N1 Na1 O1 Ti1 (Pmmn), spin-restricted
functional: r2SCAN meta-GGA
V/N: 13 Å^3/atom

Ge2 S7 Sr7 Te2 (Pmn21)
functional: r2SCAN meta-GGA
V/N: 28 Å^3/atom

Mg1 Nb2 O9 Pb3 (Cmmm)
functional: r2SCAN meta-GGA
V/N: 13 Å^3/atom

Ba1 Li3 (P-3m1)
functional: r2SCAN meta-GGA
V/N: 34 Å^3/atom

Al1 Hg2 P1 Se2 (Cmc21)
functional: HSE06 hybrid DFT
V/N: 26 Å^3/atom

C1 I5 Y4 (C2/m)
functional: r2SCAN+rVV10
V/N: 30 Å^3/atom

Au2 Cs2 S1 Te1 (Pmm2)
functional: r2SCAN meta-GGA
V/N: 38 Å^3/atom

O9 Sb2 Zn4 (P-3c1)
functional: r2SCAN meta-GGA
V/N: 11 Å^3/atom

Cs2CdH4 (I4/mmm)
functional: r2SCAN+rVV10
V/N: 20 Å^3/atom

CdSnSb2 (P-4m2)
functional: r2SCAN+rVV10
V/N: 34 Å^3/atom

Cl1 Ga1 Te1 (Pnnm)
functional: vdW-DF3-opt2
V/N: 29 Å^3/atom
expt.: volume = 28.80 Å³/atom (diffraction)

LaCu2In (Fm-3m)
functional: r2SCAN+rVV10
V/N: 20 Å^3/atom
expt.: volume = 20.04 Å³/atom (diffraction)

La3 Mg1 O18 Ta5 (P321)
functional: DFT (PBEsol)
V/N: 13 Å^3/atom

C2 S1 Y2 (C2/m)
functional: r2SCAN+rVV10
V/N: 17 Å^3/atom

Rh5 Tc1 (P4/mmm)
functional: r2SCAN meta-GGA
V/N: 14 Å^3/atom

C4 Rh1 Sc3 (Immm)
functional: r2SCAN+rVV10
V/N: 12 Å^3/atom
expt.: C4 Rh1 Sc3 (C2/m): volume = 11.55 Å³/atom (diffraction)

Hg2 Mo1 O4 (I222)
functional: r2SCAN+D4
V/N: 18 Å^3/atom

HgSb2S4 (C2/m)
functional: r2SCAN+rVV10
V/N: 28 Å^3/atom

B2 O12 Sr3 Ti3 (P-62m), spin-restricted
functional: r2SCAN meta-GGA
V/N: 12 Å^3/atom

Br4 K1 Nb1 Se1 (C2)
functional: r2SCAN+rVV10
V/N: 31 Å^3/atom

Li4 P2 Sr1 (R-3m)
functional: HSE06 hybrid DFT
V/N: 18 Å^3/atom

LiMg2Al (Fm-3m)
functional: r2SCAN meta-GGA
V/N: 19 Å^3/atom

Cs1 Hf1 Li1 Te3 (Cmcm)
functional: r2SCAN meta-GGA
V/N: 34 Å^3/atom

Li1 Mn1 Se2 (I41/amd)
functional: r2SCAN meta-GGA
V/N: 19 Å^3/atom